Calculated properties

Crystal & Symmetry & System & Method & Remark & Result & measured \\
\hline
pyrochlore Sc$_{2}$Ge$_{2}$O$_{7}$ & - & (111) in-plane biaxial strain of -1.6% & MACE-MPA-0 (machine-learned potential) & - & V/N 10.3 A^3/atom & - \\
CdMn$_{2}$ZnSe$_{4}$ & Pm & - & MACE-MPA-0 (machine-learned potential) & not the ground state & enthalpy of formation -0.55 eV/atom & - \\
SrC$_{2}$N$_{2}$S$_{2}$ & C2/c & - & PBEsol+D3(BJ) & doubtful: it includes the strain energy of another functional's geometry & enthalpy of formation -0.51 eV/atom & - \\
Eu$_{2}$CrMnSb$_{4}$ & Imm2 & - & PBE & - & maximum atom-resolved spin moment 6.741 Bohr magnetons & - \\
Mo$_{6}$SbS$_{8}$ & R$\bar{3}$ & (0001)-plane biaxial strain: +4.5%, cell clamped out of plane & PBEsol & - & density of states N(E) averaged over approximately E$_{F}$ ± 0.4 eV 0.491 states/eV per atom; energy relative to the unstrained structure 34.98 meV per atom; average in-plane normal stress (+ tensile, − compressive) 6.013 GPa & - \\
Ba2TiMoO6 & Fm-3m & - & r2SCAN & doubtful: it includes the strain energy of another functional's geometry & enthalpy of formation -3.01 eV/atom & - \\
Al$_{3}$P$_{2}$As & Imm2 & - & PET-OMat-S+D3(BJ) (machine-learned potential) & - & K$_{0}$ 83 GPa & - \\
orthorhombic Sr$_{2}$Si & - & (010) in-plane biaxial strain of +1.5% & PBE & - & energy relative to the unstrained structure 1.909 meV per atom; average in-plane normal stress (+ tensile, − compressive) 0.760 GPa & - \\
CrCo$_{3}$Tl$_{2}$Se$_{4}$ & P$\bar{4}$m2 & - & LDA & doubtful: it includes the strain energy of another functional's geometry & enthalpy of formation -0.13 eV/atom & - \\
Mo$_{2}$Se$_{3}$Te & P3m1 & - & HSE06@PBE & - & calculated band gap E$_{g}$ 1.00 eV & Mo2Se3Te (alloy, P63/mmc): optical gap 1.42 eV (1 layer, photoluminescence peak) \\
LuCoMnO$_{4}$ & R3m & - & PBE & - & net magnetic moment μ 0.98 μB per atom & - \\
In3SbBi2 & Pmm2 & - & PBEsol & - & maximum distance from Sb to its first-shell neighbors 3.032 Å & - \\